First-principles data

crystal	space group	system	theory	formation energy per atom [eV atom⁻¹]	measured
CuAuTa2Se5	P21/m, no. 11	-	r2SCAN+rVV10	-0.64	-
ThSn2O4	I4/mmm, no. 139	-	r2SCAN+rVV10	-2.58	-
ordered Fe2AlGe0.5Si0.5	P4/mmm, no. 123	-	r2SCAN	-0.10	-
SrCrCoPdP3	P21/m, no. 11	-	r2SCAN	-0.64	-
U2TiC2	C2/m, no. 12	-	r2SCAN	-0.47	-
Ti2RuO6	P42/mnm, no. 136	-	r2SCAN+U	-2.58	-
CuCoIn2Se5	P-3, no. 147	-	r2SCAN+rVV10	-0.40	-
Ga2TeF4	P21/c	-	r2SCAN+rVV10	-2.27	-
Sc2GaTiO6	R-3, no. 148	-	r2SCAN+U	-3.30	-
CuFe5O8	P2/c, no. 13	-	HSE06	-1.58	-
Cu2HfO3	P-1, no. 2	-	r2SCAN	-2.05	-
CdAs2	I4122, no. 98	-	r2SCAN+rVV10	-0.13	formation enthalpy -0.0808 eV per atom (by electromotive force measurements)
Rb8Ba6Lu6SnTe7O42	R-3	-	r2SCAN	-2.36	-
RuO3	P21212, no. 18	-	r2SCAN+rVV10	-0.90	-
AgSbTe2	P-3m1, no. 164	-	r2SCAN+rVV10	-0.10	AgSbTe2 (Fm-3m): formation enthalpy -44.5 kJ/mol (298 K, EMF)
Mo2B2O9	C2, no. 5	-	r2SCAN	-2.20	-
Mo3Ge2	P4132, no. 213	-	r2SCAN	0.31	-
Pt5CuIn4	Pmm2, no. 25	-	BEEF-vdW	-0.40	-
CaIrTe3	Cmcm, no. 63	nonmagnetic calculation	r2SCAN	-0.76	-
CsIBr2	Pnma, no. 62	-	r2SCAN+rVV10	-1.14	-
Na4CdO3	P21/c, no. 14	-	r2SCAN+rVV10	-1.36	-
KNH2	P21/m, no. 11	-	SCAN	-0.43	formation enthalpy -118 kJ/mol (298 K)
BiAsS3	P21/c, no. 14	-	r2SCAN+rVV10	-0.31	-
Mn7Ge2Sb16	R-3, no. 148	-	r2SCAN	-0.04	-
Ca2LuBe2Si3	Cmcm, no. 63	-	PBEsol	-0.43	-
Mg4Si2O7(NH2)(OH)	Cm, no. 8	-	r2SCAN+rVV10	-2.41	-
Zn2InCrS5	Pm, no. 6	-	r2SCAN+rVV10	-0.91	-
RbHg2O2	P-1, no. 2	-	r2SCAN	-0.70	-
Ni3AlSn	C2/m	-	r2SCAN	-0.38	-
PtCdIn2	Cmcm	-	r2SCAN	-0.38	-
Ag2MoS4	I-42m, no. 121	-	r2SCAN	-0.37	-
Cu2Mg2O3	Pm, no. 6	-	r2SCAN	-1.88	-